DFT results

Formula & Space group & System & Theory & Volume [Å³/atom] & experiment \\
\hline
alpha-gallium & - & at 8 GPa & r2SCAN & 18 & Ga (Cmce) at ambient pressure: volume = 19.59 Å³/atom (diffraction) \\
indium gallium nitride (InGaN$_2$) & P3m1, no. 156 & +2.4% uniaxial strain parallel to [0001] & AM05 & 14 & - \\
RbKH4N2 & Pm & - & PET-OMAD-S (machine-learned potential) & 14 & - \\
CsCl-type cobalt aluminide & - & - & LDA & 11 & - \\
tantalum indium selenide (TaInSe$_2$) & P$\bar{6}$m2, no. 187 & - & PBEsol & 23 & - \\
GeS$_3$Sn$_4$Te$_2$ & Cm, no. 8 & +3% uniaxial strain parallel to [010] & PBEsol & 26 & - \\
C$_3$GePb$_4$ & Amm2, no. 38 & +2% uniaxial strain parallel to [001] & PET-OMat-S (machine-learned potential) & 23 & - \\
Au$_3$AgSn$_4$ intermetallic & R3, no. 146 & +0.5% (0001) biaxial strain & PBE & 23 & - \\
titanium tantalum vanadium silicide (TiTaVSi$_6$) & P2, no. 3 & +1% (100) biaxial strain & PET-MAD-S 1.6 (machine-learned potential) & 14 & - \\
cadmium zinc oxide (Cd$_5$ZnO$_6$) & P$\bar{3}$m1, no. 164 & - & MACE-MPA-0+D3(BJ) (machine-learned potential) & 13 & - \\
yttrium aluminum gallium nitride (YAlGa$_2$N$_4$) & I$\bar{4}$, no. 82 & +0.8% uniaxial strain parallel to [001] & PET-OMAD-S (machine-learned potential) & 13 & - \\
scandium aluminum nitride (ScAl$_2$N$_3$) & Immm, no. 71 & - & LDA & 9 & - \\